Simulation summary

Formula	Space group	Case	Functional	Remark	Result	experimental value
Ni1 Ru1	R-3m, No. 166	-	PW91	-	density of states within about 0.2 eV of the Fermi level 1.409 states/eV per atom	-
Al1 In3 N3 Sb1	Pmm2, No. 25	shear strain of +2.4% between the [100] and [001] directions	DFT-PBE	-	density of states within about 0.2 eV of the Fermi level 0.155 states/eV per atom	-
Nb1 Si4 Ti1 W2	Pmm2, No. 25	-1% strain applied along the [010] axis	DFT (r2SCAN)	-	density of states within about 0.2 eV of the Fermi level 0.466 states/eV per atom; energy relative to the unstrained cell 1.108 meV/atom; uniaxial stress, positive in tension -1.834 GPa	-
nickel oxide	P4/nmm, No. 129	-	rev-vdW-DF2	-	density of states within about 0.2 eV of the Fermi level 0.824 states/eV per atom; mean Fermi velocity 2.008 10⁵ m/s; spin polarisation near the Fermi level -7.50 %; largest spin moment on one atom 0.065 μB	NiO (phase not stated): ordered moment 1.9 μB (for Ni, antiferromagnetic ordered phase)
Mn1 Ni1	R-3m, No. 166	-	DFT-PBE	doubtful	density of states within about 0.2 eV of the Fermi level 1.636 states/eV per atom; mean Fermi velocity 2.835 10⁵ m/s	-
Fe3 La1 Sn2	P6/mmm, No. 191	-	DFT-PBE	-	density of states within about 0.2 eV of the Fermi level 0.962 states/eV per atom; spin polarisation near the Fermi level -18.50 %; largest spin moment on one atom 2.313 μB	-
Mo1 Nb1 O5	I4mm, No. 107	-	DFT-PBEsol	-	density of states within about 0.2 eV of the Fermi level 0.276 states/eV per atom	-
Mg1 Pd2 Sn2	P4/nmm, No. 129	cell parameters taken from EuPd<sub>2</sub>Sn<sub>2</sub>	WC	doubtful	density of states within about 0.2 eV of the Fermi level 0.422 states/eV per atom	-
Co2 Mn1	P-3m1, No. 164	-1% strain applied along the [1-100] axis	DFT (r2SCAN)	-	density of states within about 0.2 eV of the Fermi level 1.477 states/eV per atom; mean Fermi velocity 2.968 10⁵ m/s	-
TaWS2Se2	-	sheet, +1.5% biaxial strain in its plane	DFT-PBEsol	-	density of states within about 0.2 eV of the Fermi level 0.452 states/eV per atom; energy relative to the unstrained cell 6.316 meV/atom; mean in-plane stress, positive in tension 2.222 N/m	-
Hf2CN	P4/mmm	-	DFT (r2SCAN)	-	density of states within about 0.2 eV of the Fermi level 0.208 states/eV per atom; mean Fermi velocity 9.525 10⁵ m/s	-
Mo2 Si4 Ti1 Zr1	Pmm2, No. 25	-1% strain applied along the [001] axis	DFT-PBE	-	density of states within about 0.2 eV of the Fermi level 0.549 states/eV per atom; energy relative to the unstrained cell 0.745 meV/atom; uniaxial stress, positive in tension -1.308 GPa	-
Ge1 Ni3 Pd3 Si2	P-6, No. 174	under an applied pressure of 16 GPa	DFT-PBE	-	density of states within about 0.2 eV of the Fermi level 0.224 states/eV per atom	-
rock-salt indium nitride	-	(001)-plane biaxial strain: +2.4%	PW91	doubtful	density of states within about 0.2 eV of the Fermi level 0.026 states/eV per atom	-
F6 K1 Rb2 V1	Fm-3m, No. 225	-	DFT-PBEsol	-	density of states within about 0.2 eV of the Fermi level 0.754 states/eV per atom; spin polarisation near the Fermi level 100 %; largest spin moment on one atom 1.842 μB	-
C1 Ge1 Si2	R3m, No. 160	(0001)-plane biaxial strain: -0.5%	DFT (LDA)	-	density of states within about 0.2 eV of the Fermi level 0.198 states/eV per atom	-
Pt1 Ta1 Te4	C2/m, No. 12	under an applied pressure of 4 GPa	DFT (LDA)	-	density of states within about 0.2 eV of the Fermi level 0.598 states/eV per atom	-
Al1 C1 N1 Zr1	P4/mmm, No. 123	(001)-plane biaxial strain: +0.75%	DFT-PBEsol	-	density of states within about 0.2 eV of the Fermi level 0.248 states/eV per atom; energy relative to the unstrained cell 1.892 meV/atom; mean in-plane stress, positive in tension 3.786 GPa	-
GeSi7	R3	-3% biaxial strain in the (0001) plane	GFN1-xTB (tight binding)	-	density of states within about 0.2 eV of the Fermi level 0.168 states/eV per atom; energy relative to the unstrained cell 17.04 meV/atom; mean in-plane stress, positive in tension -4.555 GPa	-
Bi2 Sn1 Zn1	R3m, No. 160	shear strain of +1.5% between the [11-20] and [0001] directions	DFT-PBEsol	-	density of states within about 0.2 eV of the Fermi level 0.160 states/eV per atom; mean Fermi velocity 6.130 10⁵ m/s; energy relative to the unstrained cell 0.247 meV/atom; shear stress 0.167 GPa	-
Se1 Te1 Ti1	-	ultrathin sheet, cell parameters taken from MoSeTe	WC	-	density of states within about 0.2 eV of the Fermi level 0.830 states/eV per atom	-
Gd1 Sc1 Te2	R-3m, No. 166	-1.6% strain applied along the [1-100] axis	DFT-PBEsol	doubtful	density of states within about 0.2 eV of the Fermi level 1.017 states/eV per atom; spin polarisation near the Fermi level -45.42 %	-
C2 Si1 W1	Pmn2<sub>1</sub>, No. 31	(010)-plane biaxial strain: +2.25%	DFT (LDA)	-	density of states within about 0.2 eV of the Fermi level 0.431 states/eV per atom	-
Mo1 Rh1	Cmmm, No. 65	cell parameters taken from MoAg	DFT-PBEsol	-	density of states within about 0.2 eV of the Fermi level 1.333 states/eV per atom; mean Fermi velocity 4.113 10⁵ m/s	-
terbium arsenide	Fm-3m, No. 225	uniaxially strained by +1% along [110], zero transverse strain	DFT-PBEsol	-	density of states within about 0.2 eV of the Fermi level 3.024 states/eV per atom; mean Fermi velocity 0.473 10⁵ m/s; spin polarisation near the Fermi level -95.66 %; largest spin moment on one atom 5.798 μB; energy relative to the unstrained cell 0.788 meV/atom; uniaxial stress, positive in tension 1.407 GPa	unstrained TbAs (Fm-3m): ordered moment 7.7 μB (powder, for Tb, neutron diffraction)
Cu1 Os1 Zr2	P4/mmm, No. 123	-	LDA+SOC	-	density of states within about 0.2 eV of the Fermi level 0.819 states/eV per atom; mean Fermi velocity 3.175 10⁵ m/s	-
Ni1 Pd1	R-3m, No. 166	-	DFT-PBE	-	density of states within about 0.2 eV of the Fermi level 1.573 states/eV per atom; mean Fermi velocity 2.574 10⁵ m/s; spin polarisation near the Fermi level -68.70 %; largest spin moment on one atom 0.791 μB; Drude plasma energy (mean over directions) 6.008 eV; Drude plasma energy (in the basal plane) 6.193 eV	-
Hg3 Se1 Te3 Zn1	P4/mmm, No. 123	-	DFT-PBE	doubtful	density of states within about 0.2 eV of the Fermi level 0.482 states/eV per atom	-
HfC	Fm-3m	on the lattice of TiC	WC+SOC	-	density of states within about 0.2 eV of the Fermi level 0.112 states/eV per atom	-
C3 Ge2 Si4 Sn1	R3m, No. 160	under an applied pressure of 4 GPa	WC	-	density of states within about 0.2 eV of the Fermi level 0.128 states/eV per atom	-
C1 Ge3	P3m1, No. 156	-	DFT-PBEsol	-	density of states within about 0.2 eV of the Fermi level 0.225 states/eV per atom; mean Fermi velocity 4.633 10⁵ m/s	-
Pt2 Si3	P6<sub>3</sub>/mmc, No. 194	uniaxially strained by +2% along [1-100], zero transverse strain	DFT-PBE	-	density of states within about 0.2 eV of the Fermi level 0.316 states/eV per atom; energy relative to the unstrained cell 4.002 meV/atom; uniaxial stress, positive in tension 3.917 GPa	-